First-principles data

## FeCaN3 [Cmcm]
PET-OMat-S (machine-learned potential) results
polycrystalline shear modulus in the Voigt-Reuss-Hill approximation: 24.60 GPa
isotropic Young's modulus in the Voigt–Reuss–Hill (VRH) scheme: 68.11 GPa
Poisson's ratio (Voigt–Reuss–Hill average): 0.385
polycrystalline longitudinal sound velocity: 5.979 km/s
isotropic aggregate V_S: 2.591 km/s
θ_D^el: 375.4 K

## Al4NPAs2 [P-4m2]
MACE-MPA-0 (machine-learned potential) results
remark: doubtful: it relaxed to a cell whose proportions differ from the given one's by over 8%
polycrystalline shear modulus in the Voigt-Reuss-Hill approximation: 32.47 GPa
isotropic Young's modulus in the Voigt–Reuss–Hill (VRH) scheme: 87.43 GPa
single-crystal elastic constant C11: 131.2 GPa
single-crystal elastic constant C12: 64.22 GPa
single-crystal elastic constant C13: 84.50 GPa
single-crystal elastic constant C33: 128.3 GPa

## Al2Hf6PN [C2/m]
PET-OMat-S (machine-learned potential) results
polycrystalline shear modulus in the Voigt-Reuss-Hill approximation: 67.53 GPa
isotropic Young's modulus in the Voigt–Reuss–Hill (VRH) scheme: 172.7 GPa
Poisson's ratio (Voigt–Reuss–Hill average): 0.278
polycrystalline longitudinal sound velocity: 4.557 km/s
isotropic aggregate V_S: 2.525 km/s
θ_D^el: 317.6 K

## Sc3MgO [Cmmm]
MACE-MPA-0 (machine-learned potential) results
polycrystalline shear modulus in the Voigt-Reuss-Hill approximation: 47.04 GPa
isotropic Young's modulus in the Voigt–Reuss–Hill (VRH) scheme: 119.3 GPa
Poisson's ratio (Voigt–Reuss–Hill average): 0.268
polycrystalline longitudinal sound velocity: 6.875 km/s
isotropic aggregate V_S: 3.870 km/s
θ_D^el: 484.5 K

## NiCo3 [P4/mmm]
PET-OMat-S (machine-learned potential) results
polycrystalline shear modulus in the Voigt-Reuss-Hill approximation: 96.29 GPa
isotropic Young's modulus in the Voigt–Reuss–Hill (VRH) scheme: 243.5 GPa
Poisson's ratio (Voigt–Reuss–Hill average): 0.264
polycrystalline longitudinal sound velocity: 5.770 km/s
isotropic aggregate V_S: 3.266 km/s
θ_D^el: 488.8 K

## ZrBaN2 [R-3m]
HSE06 results
polycrystalline shear modulus in the Voigt-Reuss-Hill approximation: 97.45 GPa
isotropic Young's modulus in the Voigt–Reuss–Hill (VRH) scheme: 240.9 GPa
single-crystal elastic constant C11: 284.9 GPa
single-crystal elastic constant C12: 83.43 GPa
single-crystal elastic constant C13: 66.76 GPa
single-crystal elastic constant C33: 372.3 GPa

## rock-salt SnS [Fm-3m]
PBEsol results
polycrystalline shear modulus in the Voigt-Reuss-Hill approximation: 31.27 GPa
isotropic Young's modulus in the Voigt–Reuss–Hill (VRH) scheme: 79.95 GPa
single-crystal elastic constant C11: 151.6 GPa
single-crystal elastic constant C12: 14.36 GPa
single-crystal elastic constant C44: 17.32 GPa
Poisson's ratio (Voigt–Reuss–Hill average): 0.278
experimental value: SnS (Pnma): shear modulus 23.11 GPa (polycrystal, 97% dense, ultrasonic speeds), Young's modulus 39.6 GPa (ultrasonic pulse echo), Poisson's ratio 0.251 (polycrystal, 97% dense, ultrasonic longitudinal and transverse speeds)

## AlTlPAs [Pmm2]
MACE-MPA-0 (machine-learned potential) results
polycrystalline shear modulus in the Voigt-Reuss-Hill approximation: 20.34 GPa
isotropic Young's modulus in the Voigt–Reuss–Hill (VRH) scheme: 55.20 GPa
Poisson's ratio (Voigt–Reuss–Hill average): 0.357
polycrystalline longitudinal sound velocity: 4.071 km/s
isotropic aggregate V_S: 1.921 km/s
θ_D^el: 218.9 K

## BiBaS3 [Pm-3m]
MACE-MPA-0 (machine-learned potential) results
polycrystalline shear modulus in the Voigt-Reuss-Hill approximation: 17.15 GPa
isotropic Young's modulus in the Voigt–Reuss–Hill (VRH) scheme: 46.18 GPa
single-crystal elastic constant C11: 105.8 GPa
single-crystal elastic constant C12: 22.41 GPa
single-crystal elastic constant C44: 8.53 GPa
Poisson's ratio (Voigt–Reuss–Hill average): 0.347

## LiMgSrSi2 [P42/mmc]
PET-OMat-S (machine-learned potential) results
polycrystalline shear modulus in the Voigt-Reuss-Hill approximation: 36.90 GPa
isotropic Young's modulus in the Voigt–Reuss–Hill (VRH) scheme: 87.10 GPa
single-crystal elastic constant C11: 81.00 GPa
single-crystal elastic constant C12: 26.25 GPa
single-crystal elastic constant C13: 24.28 GPa
single-crystal elastic constant C33: 97.95 GPa

## Ni2Co3Si5 [C2/m]
MACE-MPA-0 (machine-learned potential) results
polycrystalline shear modulus in the Voigt-Reuss-Hill approximation: 31.62 GPa
isotropic Young's modulus in the Voigt–Reuss–Hill (VRH) scheme: 90.54 GPa
Poisson's ratio (Voigt–Reuss–Hill average): 0.432
polycrystalline longitudinal sound velocity: 6.246 km/s
isotropic aggregate V_S: 2.166 km/s
θ_D^el: 332.6 K

## TiPt3Al5 [Imm2]
PET-OMAD-S (machine-learned potential) results
polycrystalline shear modulus in the Voigt-Reuss-Hill approximation: 31.49 GPa
isotropic Young's modulus in the Voigt–Reuss–Hill (VRH) scheme: 87.59 GPa
Poisson's ratio (Voigt–Reuss–Hill average): 0.391
polycrystalline longitudinal sound velocity: 4.634 km/s
isotropic aggregate V_S: 1.961 km/s
θ_D^el: 255.2 K

## Zr6PdGa [Pm-3]
MACE-MPA-0 (machine-learned potential) results
polycrystalline shear modulus in the Voigt-Reuss-Hill approximation: 41.39 GPa
isotropic Young's modulus in the Voigt–Reuss–Hill (VRH) scheme: 109.5 GPa
single-crystal elastic constant C11: 173.5 GPa
single-crystal elastic constant C12: 68.24 GPa
single-crystal elastic constant C44: 35.22 GPa
Poisson's ratio (Voigt–Reuss–Hill average): 0.323

## Ag3Mo5 [C2/m]
EAM (force field) results
polycrystalline shear modulus in the Voigt-Reuss-Hill approximation: 71.57 GPa
isotropic Young's modulus in the Voigt–Reuss–Hill (VRH) scheme: 190.3 GPa
Poisson's ratio (Voigt–Reuss–Hill average): 0.329
polycrystalline longitudinal sound velocity: 5.312 km/s
isotropic aggregate V_S: 2.679 km/s
θ_D^el: 349.7 K

## Mo5Ta3 [R32]
EAM (force field) results
polycrystalline shear modulus in the Voigt-Reuss-Hill approximation: 83.68 GPa
isotropic Young's modulus in the Voigt–Reuss–Hill (VRH) scheme: 221.7 GPa
single-crystal elastic constant C11: 316.9 GPa
single-crystal elastic constant C12: 146.1 GPa
single-crystal elastic constant C13: 170.8 GPa
single-crystal elastic constant C33: 288.3 GPa

## PbSn3Cu2 [Pn-3m]
PET-OMat-S (machine-learned potential) results
polycrystalline shear modulus in the Voigt-Reuss-Hill approximation: 15.45 GPa
isotropic Young's modulus in the Voigt–Reuss–Hill (VRH) scheme: 42.61 GPa
single-crystal elastic constant C11: 96.98 GPa
single-crystal elastic constant C12: 39.74 GPa
single-crystal elastic constant C44: 9.96 GPa
Poisson's ratio (Voigt–Reuss–Hill average): 0.379